Computed values

Compound, Symmetry, System, Functional, Remark, Theoretical Eg [eV], experiment
rock salt BaTe, "Fm-3m, no. 225", -, QSGW, -, 3.50, -
monoclinic RbP3O8, "Pc, no. 7", -, HSE, -, 6.91, -
trigonal K3TbP2O8, "P-3m1, no. 164", -, HSE, 4f levels left out, 6.70, -
trigonal HfP2O6F2, "P-3m1, no. 164", -, HSE, -, 6.71, -
orthorhombic HfSc3N4, "Cmmm, no. 65", -, r²SCAN, -, 0.00, -
monoclinic ZrLi2S3, "C2/m, no. 12", -, HSE, -, 2.27, -
trigonal NiMg4Ca7O12, "P3m1, no. 156", -, PBE0, -, 5.72, -
orthorhombic Fe6SiB2, "Immm, no. 71", -, r²SCAN, -, 0.00, -
monoclinic Bi2Mn2Ca, "P21/m, no. 11", -, HSE, -, 0.34, -
pyrochlore Zr2Sm2O7, -, -, HSE, 4f levels left out, 4.83, -
rhombohedral TlNaO2, "R-3m, no. 166", -, DD-r²SCANH with spin-orbit coupling, -, 2.50, -
hexagonal Hf2Ge, "P-62m, no. 189", -, HSE, -, 0.00, "Hf2Ge (I4/mcm): band gap 0 eV (metallic, no gap)"
monoclinic Hf3Sr2O8, "C2/m, no. 12", -, HSE, -, 5.95, -
orthorhombic VSrKO4, "Pnma, no. 62", -, G0W0 with spin-orbit coupling, -, 6.63, -
monoclinic In5MnLu6O18, "Cm, no. 8", -, r²SCANh, -, 2.74, -
orthorhombic La2Ba2Se5, "Cmcm, no. 63", -, HSE, -, 2.19, -
triclinic Ag8Hf4SbO32P7, "P1, no. 1", -, r²SCANh, -, 2.96, -
orthorhombic Ti2Hf, "Cmcm, no. 63", non-spin-polarized, r²SCAN, -, 0.00, -
monoclinic ScBiS3, "P21/m, no. 11", -, HSE, -, 1.88, -
monoclinic Bi2BaO4, "C2/m, no. 12", -, QSGW, -, 5.19, -
Sr4PI5, C2/m, -, r²SCAN, -, 2.40, -
tetragonal ZnCa4O5, "I4, no. 79", -, an optimally tuned hybrid with spin-orbit coupling, -, 5.82, -
SrPd5, P6/mmm, -, r²SCAN, -, 0.00, -
monoclinic RbCO2N4, "C2/c, no. 15", -, HSE, -, 2.38, -